DFT results

Ca3ZnO (Pm-3m), +2% biaxial strain in the (110) plane, other dimensions held
functional: BEEF-vdW
calculated band-gap energy: 0.00 eV

RhPd (I4$_{1}$/amd), ε_[001] = +3%, uniaxial
functional: TM
calculated band-gap energy: 0.00 eV

Cs$_{2}$Cu$_{2}$ZrTe$_{4}$ (C222)
functional: DFT-HSE06
calculated band-gap energy: 2.02 eV

La$_{3}$Y$_{2}$LuO$_{9}$ (P3m1), (10$\bar{1}$0)-plane biaxial strain: -2.25%
functional: DFT-HSE06
calculated band-gap energy: 4.86 eV

MgHg5Te6 (P3m1), +1.5% uniaxial strain along [11-20]
functional: PBEsol+D3(BJ)
calculated band-gap energy: 0.00 eV

CuInSnTeSe3 (P1)
functional: GLLB-SC
calculated band-gap energy: 1.04 eV

Hf4O5 (I4/m)
functional: DFT-r2SCAN
calculated band-gap energy: 0.00 eV

Ca$_{2}$C (Fm$\bar{3}$m)
functional: DFT-HSE06
calculated band-gap energy: 0.83 eV

Cs$_{2}$InCrCl$_{6}$ (Fm$\bar{3}$m), using the Cs$_{2}$InCrBr$_{6}$ cell parameters
functional: DFT-HSE06
calculated band-gap energy: 3.12 eV

Pt$_{6}$GeSi$_{2}$ (Fmmm)
functional: AM05
calculated band-gap energy: 0.00 eV

W$_{2}$SnS$_{6}$ (P3m1)
functional: r2SCAN+D3(BJ)
calculated band-gap energy: 0.00 eV

β-PbO, (100)-plane biaxial strain: +3.6%
functional: DFT-HSE06
calculated band-gap energy: 2.98 eV
experimental value: unstrained PbO (massicot (β), Pbcm): band gap 2.8 eV (approximate value)

RbYS$_{2}$ (R$\bar{3}$m), +1.2% shear deformation between [11$\bar{2}$0] and [0001]
functional: HSE06@PBE
calculated band-gap energy: 3.38 eV
experimental value: RbYS2 (R-3m): band gap 4.04 eV (doped, band edge in photoluminescence excitation)

Hf$_{6}$MoSi (Pm$\bar{3}$)
functional: DFT-HSE06
calculated band-gap energy: 0.00 eV

BaGe$_{2}$As$_{2}$ (P4$_{2}$mc)
functional: DFT-HSE06
calculated band-gap energy: 0.74 eV

C$_{6}$H$_{8}$N$_{2}$O$_{2}$ (P2$_{1}$/c), at 8 GPa
functional: r2SCAN+rVV10
calculated band-gap energy: 2.03 eV